Simulation summary

[rVV10] alpha-germanium selenide: computed energy gap = 0.84 eV [measured: band gap 1.14 eV (orthorhombic, single crystal)]
[DFT-LDA] YInAl6O12 [P1] (remark: doubtful: it includes the strain energy of another functional's geometry): formation energy referenced to the Cm phases of InAl₃O₆ and YAl₃O₆ = -0.111 meV per atom
[PBE+D3(BJ)] ZnGeBr₆ [R3], isolated sheet, 1-layer-thick film: CBM depth below vacuum = 5.44 eV
[DFT (PBEsol)] intermetallic Th₂Cu [I4/mcm]: lowest zone-centre optic mode frequency (negative when imaginary) = 35.72 1/cm
[r2SCAN meta-GGA] FeB4 [Pnnm]: DOS near E_F (about ±0.2 eV) = 0.319 states/eV per atom
[DFT (PBE)] rutile-type silica, neutral Si vacancy, supercell size: 24 atoms (remark: doubtful: the moment doesn't fit the electron count, so bands are partly filled on this k-mesh): total spin moment m_s of the cell = 3.294 Bohr magnetons, maximum local spin moment = 0.535 Bohr magnetons
[PET-OMat-S (machine-learned potential)] K3SbSe4 [R3c]: atomic volume = 34.1 Å³ per atom [measured: volume 31.74 Å³/atom (diffraction)]
[DFT (PBE)] tetragonal thallium indium ditelluride, Hg dopant on a Tl site, 1-in-8 replacement: unit cell dimension a = 8.665 Å, unit-cell parameter c = 7.292 Å, ⟨d_NN⟩ (dopant site, 10-fold coordination) = 3.620 Å, ΔV/V (per-atom volumes) = -1.028 %
[r2SCAN meta-GGA] NiAs-type SnIr, (101̄0) surface plane, 10.4 Å thick film (remark: doubtful: it includes the strain energy of another functional's geometry): E_surf = 1.34 J/m²
[DFT (PBE)] Ce3HfO8 [Pm-3m]: maximum zone-centre vibrational frequency of the computational cell = 589.9 1/cm
[r2SCAN meta-GGA] diphosphorus pentoxide [Fdd2], neutral O vacancy (site 3 of 3), 42-atom supercell, P-rich conditions (remark: doubtful: it includes the strain energy of another functional's geometry): E_form = 1.78 eV
[DFT (PBEsol)] intermetallic Mo₂Ga₅ [P4/mbm], (100) surface plane, 13.7 Å thick film: DOS near E_F (about ±0.2 eV) = 0.570 states/eV per atom